Task: estimate the HSE06 result for CaRhAlSi2 [I-4m2].
Answer: minimum optical phonon frequency ω_min at the Γ point (imaginary modes negative) 134.7 cm⁻¹

Q: What does LDA give for ZrPdAuAl [Imm2] (remark: doubtful: it includes the strain energy of another functional's geometry)?
A: The energy of mixing ΔE_mix (reference states: ZrAu₂Al and ZrPd₂Al, both in space group Fm3̄m) is -7.119 meV/atom.

Task: estimate the CAM-B3LYP result for AsPTe₃ [Cm].
Answer: computed energy gap 2.88 eV

Q: What does HSE06 give for Pb₄HgS₃Se₂ [I4mm]?
A: The computed energy gap is 0.00 eV.

Task: estimate the r2SCAN result for TiCuB [Cmcm] (biaxial ε_∥ = -2.25%, (001) plane).
Answer: average volume per atom 10.5 A^3/atom

Q: What does r2SCAN give for CaHP [Pnma]?
A: The minimum optical phonon frequency ω_min at the Γ point (imaginary modes negative) is 107.5 cm⁻¹.

Task: estimate the HSE06 result for CaCdBi [I4/mmm].
Answer: average volume per atom 28.7 A^3/atom

Task: estimate the rVV10 result for Mo₄S₃SeTe₄ [P3m1].
Answer: minimum optical phonon frequency ω_min at the Γ point (imaginary modes negative) 15.04 cm⁻¹

Task: estimate the rVV10 result for HgAlSBr [P3m1] (in the unit cell of HgAlSCl).
Answer: computed energy gap 1.47 eV

Task: estimate the r2SCAN result for CaYRh₄ [F4̄3m].
Answer: computed energy gap 0.00 eV

Task: estimate the PBEsol result for Sr₂Hf₃S₈ [C2/m] (P = 2 GPa).
Answer: average volume per atom 23.9 A^3/atom

Q: What does PBEsol give for ordered Mg₀.₂Cd₀.₈Se [I4̄m2] (remark: doubtful)?
A: The static k value is 10.3.

Task: estimate the HLE17 result for BaSr₃Ca₂O₆ [C2/m] (remark: doubtful).
Answer: harmonic mean of the directional hole effective masses 1.042 m_0

Task: estimate the TPSS result for ordered Cd₀.₅Hg₀.₅S [I4̄2d] (remark: doubtful: it includes the strain energy of another functional's geometry).
Answer: ΔE_f -0.35 eV per atom

Q: What does PET-MAD-S 1.6 (machine-learned potential) give for ordered ZnSe₀.₇₅Te₀.₂₅ [Cm]?
A: The G_Hill is 27.28 GPa, the VRH Young's modulus is 70.42 GPa, the largest normal-mode wavenumber at the simulation cell's Brillouin-zone center is 212.5 cm⁻¹, the Poisson's ratio ν_H in the Hill approximation is 0.291, the longitudinal wave velocity of the polycrystalline aggregate is 4.148 km/s and the aggregate shear-wave velocity V_S is 2.253 km/s.

Q: What does EAM (force field) give for W₃Fe₅ [P4/mmm] (P = 3 GPa)?
A: The minimum optical phonon frequency ω_min at the Γ point (imaginary modes negative) is 77.64 cm⁻¹.

Q: What does HSE06 give for ZrTiSi₂O₈ [Immm]?
A: The computed smallest valence-to-conduction band gap at the same k-point is 2.911 eV.

Q: What does PBEsol give for AgNaCu₂Se₂ [P3̄m1]?
A: The compression modulus is 53 GPa.

Q: What does r2SCAN give for Ti₂PtPdGa₂ [P6̄m2]?
A: The average volume per atom is 15.2 A^3/atom.

Q: What does r2SCAN give for LN-type ZnSnO₃ (uniaxial strain ε = +3% along [11̄00])?
A: The mean transverse strain ε_trans is -0.962 %.

Q: What does PBEsol give for Be₃Zn₃Te₄Se₂ [P1] (remark: doubtful: it relaxed to a cell whose proportions differ from the given one's by over 8%)?
A: The average electron effective mass is 0.32 m_0.

Q: What does PBEsol give for AgLa2Y [P4/mmm]?
A: The minimum optical phonon frequency ω_min at the Γ point (imaginary modes negative) is 19.80 cm⁻¹.

Task: estimate the HSE06 result for FrCs3Br4Cl4 [Amm2].
Answer: ΔE_f -1.44 eV per atom

Q: What does r2SCAN give for BaSrH₃Br [C2/m] (remark: without LO-TO splitting)?
A: The maximum zone-center phonon frequency (no LO-TO splitting) is 1016 cm⁻¹.

Q: What does MACE-MPA-0 (machine-learned potential) give for HgCd₄STe₄ [R3m] (biaxial ε_∥ = +0.8%, (0001) plane) (remark: without LO-TO splitting)?
A: The maximum zone-center phonon frequency (no LO-TO splitting) is 243 cm⁻¹.

Task: estimate the r2SCAN result for Pd2Ni4ZnCd5 [I4/mmm] (at 4.5 GPa).
Answer: relative volume change -3.067 %

Task: estimate the r2SCAN+rVV10 result for In₂CoNiSb₂ [R3m] (biaxial ε_∥ = +1%, (101̄0) plane).
Answer: density of states N(E) averaged over approximately E_F ± 0.2 eV 0.298 states/eV per atom, strain-induced change in total energy 1.986 meV/atom and average in-plane normal stress (+ tensile, − compressive) 1.609 GPa

Task: estimate the SevenNet-0 (machine-learned potential) result for RbK₂ReO₄ [I4̄] (biaxial ε_∥ = +1.6%, (001) plane).
Answer: strain-induced change in total energy 1.420 meV/atom and average in-plane normal stress (+ tensile, − compressive) 0.603 GPa

Q: What does r2SCAN give for CuHg2AlTe4 [I-4]?
A: The average electron effective mass is 0.05 m_0.

Task: estimate the revTPSS result for SrLaZn₂Sb₂ [P3̄m1].
Answer: density of states N(E) averaged over approximately E_F ± 0.2 eV 0.539 states/eV per atom

Task: estimate the PBEsol result for In2GaAl2N5 [R3m].
Answer: compression modulus 166 GPa

Measurements on unstrained V2AlC (P63/mmc) find a resistivity of 25 μΩ cm (300 K).
Task: estimate the r2SCAN result for V₂AlC [R3̄m] (in the unit cell of Ti₂AlC).
Answer: intrinsic resistivity at 300 K 65.6 micro-ohm cm